Computed values

DD-RSH-CAM gives a neutral mercury vacancy in monoclinic HgMoO4 in C2/c (simulation box of 24 atoms) (remark: doubtful: the moment doesn't fit the electron count, so bands are partly filled on this k-mesh) a calculated widest gap near the Fermi level of 2.965 eV, a calculated gap between filled and empty levels of 0.000 eV, a net spin moment of the cell of 1.25 μB and a largest spin moment on one atom of 0.557 μB. HSE06 gives triclinic GaAl3B4CN7 in P1 (long dopant–dopant distance) (remark: doubtful: the cells may differ in a second way, such as a distortion that only some of them made, so their differences needn't come from the stated change) a calculated widest gap near the Fermi level of 2.387 eV and a calculated gap between filled and empty levels of 0.000 eV. GW (G0W0@r2SCAN) predicts that a neutral oxygen vacancy (site 2 of 6) in rhombohedral ScZn3AlO6 in R3m (simulation box of 33 atoms) has a calculated widest gap near the Fermi level of 4.148 eV and a calculated gap between filled and empty levels of 4.148 eV. revPBE0 gives tetragonal VOF in P41212 a calculated widest gap near the Fermi level of 3.314 eV, a calculated gap between filled and empty levels of 3.314 eV and a largest spin moment on one atom of 1.643 μB. r2SCANh+SOC gives Ge2HfTiO6 in R3m a calculated widest gap near the Fermi level of 3.267 eV and a calculated gap between filled and empty levels of 3.267 eV. r2SCANh predicts that sulfur substituting for tellurium (site 4 of 5) in monoclinic Cd3Hg3SeTe5 in Cm (x_S = 20%) has a calculated widest gap near the Fermi level of 0.525 eV and a calculated gap between filled and empty levels of 0.525 eV. r2SCAN+SOC predicts that bromine substituting for tellurium in orthorhombic CaScCuS2Te in Cmcm (1/6 substitution) has a calculated widest gap near the Fermi level of 0.577 eV and a calculated gap between filled and empty levels of 0.000 eV. HSE06 predicts that trigonal CdHg2Te3 in P3m1 has a calculated widest gap near the Fermi level of 0.280 eV and a calculated gap between filled and empty levels of 0.280 eV. PBEsol predicts that Sr substituting for Rb in RbCu2I3 in Pnma (1 in 8) has a calculated widest gap near the Fermi level of 1.974 eV and a calculated gap between filled and empty levels of 0.000 eV. HSE06 predicts that orthorhombic MgZn3Si2O8 in Imm2 has a calculated widest gap near the Fermi level of 4.310 eV and a calculated gap between filled and empty levels of 4.310 eV. r2SCAN+rVV10 predicts that chromium substituting for silver in 2H-AgAlO2 (1/8 substitution) has a calculated widest gap near the Fermi level of 0.253 eV and a calculated gap between filled and empty levels of 0.253 eV. As measured, undoped AgAlO2 (Pna21) has a band gap of 2.83 eV. rVV10 gives trigonal TiP2O6F2 in P-3 a calculated widest gap near the Fermi level of 3.048 eV and a calculated gap between filled and empty levels of 3.048 eV. HSE06 predicts that lead substituting for gallium in chalcopyrite CuGaS2 (1/8 substitution) (remark: doubtful: a missing or small moment may come from starting with too little spin, or none) has a calculated widest gap near the Fermi level of 1.156 eV and a calculated gap between filled and empty levels of 0.000 eV. Experiment gives undoped CuGaS2 (chalcopyrite, I-42d) a band gap of 2.43 eV (direct). LDA predicts that Sb substituting for S in SO3 in P21/c (12.5% Sb) has a calculated widest gap near the Fermi level of 2.763 eV and a calculated gap between filled and empty levels of 0.046 eV. r2SCAN50 predicts that ε-FeSi in P213 has a calculated widest gap near the Fermi level of 5.001 eV and a calculated gap between filled and empty levels of 5.001 eV. As measured, it has a band gap of 0.06 eV (cubic, approximate, below 100 K; gap closes at higher temperature). DD-PBE0 gives Y2HfO5 in C2/c a calculated widest gap near the Fermi level of 7.012 eV and a calculated gap between filled and empty levels of 7.012 eV. LDA predicts that a neutral gallium vacancy (next to 4 P) in monoclinic In4Ga2P5As in Pm (simulation box of 24 atoms) (remark: doubtful: the moment doesn't fit the electron count, so bands are partly filled on this k-mesh) has a calculated widest gap near the Fermi level of 0.308 eV and a calculated gap between filled and empty levels of 0.000 eV. r2SCAN+rVV10 gives orthorhombic Ti3Pt3GeSi2 in Imm2 a calculated widest gap near the Fermi level of 1.109 eV and a calculated gap between filled and empty levels of 1.109 eV. HSE06 gives a neutral antimony vacancy (site 4 of 4) in triclinic In5Al2Sb7 in P1 (simulation box of 28 atoms) a calculated widest gap near the Fermi level of 0.207 eV and a calculated gap between filled and empty levels of 0.000 eV. M08-SO predicts that selenium substituting for sulfur in orthorhombic Rb2Zn3S4 in Ibam (1/16 substitution) has a calculated widest gap near the Fermi level of 5.283 eV and a calculated gap between filled and empty levels of 5.283 eV. r2SCAN predicts that AgTlS in Pnma has a calculated widest gap near the Fermi level of 0.655 eV and a calculated gap between filled and empty levels of 0.655 eV. HLE17 gives a neutral Fr interstitial in FrAt in Pm-3m (32-atom cell) (remark: doubtful: the moment doesn't fit the electron count, so bands are partly filled on this k-mesh) a calculated widest gap near the Fermi level of 3.538 eV and a calculated gap between filled and empty levels of 0.000 eV. PBEsol gives tetragonal LiCuAl2Se4 in I-42m a calculated widest gap near the Fermi level of 1.359 eV and a calculated gap between filled and empty levels of 1.359 eV. HSE06 predicts that a neutral indium vacancy in orthorhombic In2Ga2PAs3 in Fmm2 (simulation box of 32 atoms) has a calculated widest gap near the Fermi level of 0.666 eV and a calculated gap between filled and empty levels of 0.000 eV. DD-RSH-CAM gives vanadium substituting for aluminum in AlN (1/36 substitution) (remark: doubtful) a calculated widest gap near the Fermi level of 6.011 eV. When undoped AlN (2H, P63mc) is measured, the band gap is 6.2 eV (direct). evGW0@r2SCAN predicts that a neutral manganese antisite on the nickel site in rhombohedral Ca3MnNiO6 in R-3c (simulation box of 44 atoms) (remark: not the ground state) has a calculated widest gap near the Fermi level of 4.125 eV and a calculated gap between filled and empty levels of 4.125 eV. r2SCAN predicts that indium substituting for bismuth in tetragonal Bi2O2Te in I4/mmm (1/10 substitution) has a calculated widest gap near the Fermi level of 0.316 eV and a calculated gap between filled and empty levels of 0.316 eV. HSE06 gives selenium substituting for tellurium (3-fold site) in orthorhombic AgTe3I in Pmna (1/24 substitution) a calculated widest gap near the Fermi level of 1.699 eV and a calculated gap between filled and empty levels of 1.699 eV. mBEEF gives tin substituting for gallium in monoclinic CaGaAlS4 in C2/c (1/6 substitution) a calculated widest gap near the Fermi level of 0.880 eV and a calculated gap between filled and empty levels of 0.415 eV. HSE06 predicts that a neutral Cs vacancy (next to 6 F) in Cs4HF3 in Pm-3m (32-atom cell) has a calculated widest gap near the Fermi level of 4.069 eV, a calculated gap between filled and empty levels of 0.000 eV, a net spin moment of the cell of 0.999 μB and a largest spin moment on one atom of 0.098 μB. r2SCAN predicts that tin substituting for bismuth (site 1 of 2) in orthorhombic BiO2 in Pnna (1/16 substitution) has a calculated widest gap near the Fermi level of 1.202 eV and a calculated gap between filled and empty levels of 0.000 eV. When undoped BiO2 (C2/c) is measured, the optical gap is 2.0 eV (at an unstated temperature). GAM predicts that molybdenum substituting for copper in chalcopyrite CuBS2 (1/10 substitution) has a calculated widest gap near the Fermi level of 0.661 eV and a calculated gap between filled and empty levels of 0.000 eV. As measured, undoped CuBS2 (I-42d) has a band gap of 3.61 eV (powder, UV-Vis diffuse reflectance).